Simulation summary

formula & space group & system & experiment & method & remark & result \\
\hline
tetragonal Au3 Nb1 Zr4 & No. 123 & Sc$_{\mathrm{Nb}}$, on 1 of 4 sublattice sites & - & r2SCAN+SOC & doubtful: it includes the strain energy of another functional's geometry & substitutional energy 0.27 eV \\
orthorhombic ordered HfTaTe$_{0.5}$Se$_{0.5}$ & No. 74 & - & - & rVV10 & - & calculated energy gap 0.00 eV \\
hexagonal Ge1 Ir1 Zn2 & No. 194 & - & - & WC & - & density of states N(E) averaged over approximately E$_{F}$ ± 0.2 eV 0.200 states/eV per atom \\
Sr2Au3Zn4Al & P-4m2 & - & - & r2SCAN+SOC & - & density of states N(E) averaged over approximately E$_{F}$ ± 0.4 eV 0.421 states/eV per atom \\
tetragonal Cu6 Ni1 Zn1 & No. 123 & - & - & DFT-HSE06 & - & density of states N(E) averaged over approximately E$_{F}$ ± 0.4 eV 0.243 states/eV per atom \\
In2 Zr1 & - & (001)-oriented film, thickness ~14 Å, Sn replacing the outermost In atoms & - & HISS & - & calculated energy gap 0.00 eV \\
stibnite Sb2S3 & Pnma & - & a = 11.305, b = 3.836, c = 11.223 Å (225 K, diffraction, on the paper's own axes) & r2SCAN+D3(BJ) & - & unit-cell edge length a 11.46 Å; b lattice parameter 3.835 Å; length of lattice vector c 11.20 Å \\
hexagonal In1 N1 Ti2 & No. 194 & Ag$_{\mathrm{Ti}}$, on 1 of 16 sublattice sites & - & DFT-r2SCAN & - & unit-cell edge length a 3.100 Å; length of lattice vector c 14.03 Å; ⟨d⟩ from the doped site to its 3 NNs 2.542 Å; ΔV$_{atom}$/V$_{atom}$ 1.728 % \\
tetragonal Co1 Fe6 & No. 139 & - & - & DFT-r2SCAN & - & density of states N(E) averaged over approximately E$_{F}$ ± 0.4 eV 0.562 states/eV per atom; near-E$_{F}$ spin polarization -52.63 %; largest atomic spin magnetic moment 2.896 μB \\
Sr3CaAg4 & P4/mmm & Cd substituting for Ag, 1 in 16 & - & r2SCAN+SOC & doubtful: it includes the strain energy of another functional's geometry & substitutional energy -0.13 eV \\
monoclinic Lu1 Nb2 O8 Y1 & No. 3 & neutral V$_{\mathrm{Nb}}$ (site 2 of 2), 24-site supercell & - & PBEsol+SOC & - & net spin magnetization integrated over the cell 4.992 μB; largest atomic spin magnetic moment 0.900 μB; magnitude of the largest atomic orbital magnetic moment 0.020 μB \\
orthorhombic Mo4 Ta1 W3(100) surface & No. 71 & 7.9 Å thick film & - & HISS & - & workfunction 4.05 eV \\
rhombohedral As2 Cs2 Hg1 K2 & No. 166 & neutral V$_{\mathrm{As}}$, 28-site supercell & - & DFT-HSE06 & doubtful: the k-mesh, or the interpolation on it, may be too coarse & calculated largest eigenvalue gap in the neighborhood of the Fermi level 1.092 eV; net spin magnetization integrated over the cell 1 μB; largest atomic spin magnetic moment 0.041 μB \\
tetragonal Ca1 Ni1 O3(100) surface & No. 140 & 5.0 Å thick film & - & vdW-DF2 & doubtful & workfunction 6.09 eV \\
Cs2Rb4Au6Sb3As & Pm & - & - & AM05 & doubtful & conduction-band effective mass 0.34 m0 \\
layered LiNbO$_{2}$ & - & Al$_{\mathrm{Nb}}$, on 1 of 8 sublattice sites & - & DFT-r2SCAN & - & unit-cell edge length a 2.896 Å; length of lattice vector c 10.36 Å; ⟨d⟩ from the doped site to its 6 NNs 2.018 Å; ΔV$_{atom}$/V$_{atom}$ -1.200 % \\